Computed values

Ba3Ca2Si2N6 (C2/c); hybrid DFT (HSE06); calculated least direct gap: 2.77 eV; calculated band gap with spin-orbit coupling: 2.64 eV
Rb2(O2)F2 (P21/c); r²SCAN shifted to the HSE06 gap; refractive index at 589 nm (along b): 1.36; refractive index at 589 nm (perpendicular to the bc plane): 1.37; refractive index at 589 nm (along c): 1.44
Zr2FeCo (Fm-3m); DFT (r2SCAN); shear modulus: 64.9 GPa; Young's modulus: 167 GPa; Poisson ratio: 0.29; density: 7.53 g/cm³; hydrostatic bulk modulus: 132 GPa; universal anisotropy index: 0.25
Cs5Au2 (C2/c); DFT (r2SCAN); energy of formation: -0.19 eV/atom
Mg2(PO4)(OH)·3H2O (P21/c); DFT (r2SCAN); bulk modulus: 56 GPa
CrPSeS<sub>3</sub> (C2/m); r²SCAN+rVV10; bulk modulus: 32 GPa
intermetallic WPd<sub>12</sub>Zn<sub>3</sub> (P4/mmm); DFT (r2SCAN); interband ε2 (0.5 eV): 82; interband ε2 (0.75 eV): 81; interband ε2 (1 eV): 52; interband ε2 (1.25 eV): 40; interband ε2 (1.5 eV): 45; interband ε2 (2 eV): 22
C6H4Cl2N2NiO (P2/c); r²SCAN+rVV10; volume: 11.4 Å³/atom; vs lab value: volume = 11.98 Å³/atom (293 K, diffraction)
intermetallic Ni<sub>3</sub>Rh<sub>4</sub>Ir<sub>2</sub> (C2/m); DFT (r2SCAN); states at Fermi level with spin-orbit coupling: 1.17 per eV per atom; cohesive energy with spin-orbit coupling: 5.27 eV/atom
Pd<sub>4</sub>As<sub>3</sub>Se<sub>5</sub> (R3); DFT (r2SCAN); shear modulus: 34.5 GPa; Young's modulus: 92.8 GPa; Poisson ratio: 0.35; density: 7.40 g/cm³; hydrostatic bulk modulus: 100 GPa; universal anisotropy index: 0.09
C16H10FNOS (P-1); r²SCAN+rVV10; shear modulus: 4.4 GPa; Young's modulus: 11.8 GPa; Poisson ratio: 0.33; density: 1.45 g/cm³; hydrostatic bulk modulus: 10.4 GPa; universal anisotropy index: 1.5
HgInZrI6 (P312); r²SCAN+rVV10; hole mass (in the ab plane): 4.0 m_e
CaYbAgSi3 (Fmmm); DFT (r2SCAN); electrons per atom (filled shells, Yb 5d): 1.9; band centre from the Fermi level (filled shells, Yb 5d): -3.91 eV; electrons per atom (filled shells, Yb 4f): 13.8; band centre from the Fermi level (filled shells, Yb 4f): -0.30 eV; electrons per atom (filled shells, Ag 4d): 9.7; band centre from the Fermi level (filled shells, Ag 4d): -6.02 eV
intermetallic IrPtCuGa (F-43m); DFT (r2SCAN); energy of formation: -0.33 eV/atom
FeB4 (P63/mmc); DFT (r2SCAN); site moments (Fe): 1.23 μB
Ca5Sn2Sb (I4/mcm); DFT (r2SCAN); net moment: 0.00 μB/atom
ZrNiP (zirconium nickel phosphide) (P6<sub>3</sub>/mmc); DFT (r2SCAN); permittivity at 633 nm (ε1): 6.0; permittivity at 633 nm (ε2): 15
Sr<sub>2</sub>CaPt<sub>4</sub>Sb<sub>3</sub> (strontium calcium platinum antimonide) (P-4m2); DFT (r2SCAN); interband ε2 (3 eV): 9.3; interband ε2 (5 eV): 6.1
ScZr2Ru (P4mm); DFT (r2SCAN); states at the Fermi level per eV per atom of its element (Sc 3d): 0.49; states at the Fermi level per eV per atom of its element (Zr 4d): 0.77; states at the Fermi level per eV per atom of its element (Ru 4d): 0.21
Ni<sub>2</sub>FeSi (nickel iron silicide) (P4/mmm); DFT (r2SCAN); energy of formation: -0.32 eV/atom
Cu<sub>5</sub>F<sub>8</sub> (copper fluoride) (C2/m); DFT (r2SCAN); volume: 12.9 Å³/atom
Nb3Cr8Al (R3m); DFT (r2SCAN); unscreened plasma energy of free electrons: 3.32 eV; least unscreened plasma energy over polarisations: 2.97 eV; lowest plasmon: 11.73 eV; sunlight absorbed by an opaque piece: 37 %; daylight through a 10 nm film: 10 %; width of hyperbolic range: 0.00 eV
intermetallic CaPd<sub>7</sub>Bi<sub>2</sub> (I4/mmm); DFT (r2SCAN); quadrupole coupling size (Bi): 229 MHz; highest NQR line (Bi): 38.2 MHz
Tl2Ag2TeS4 (C2/m); r²SCAN+SOC; r2SCAN gap with the coupling: 0.24 eV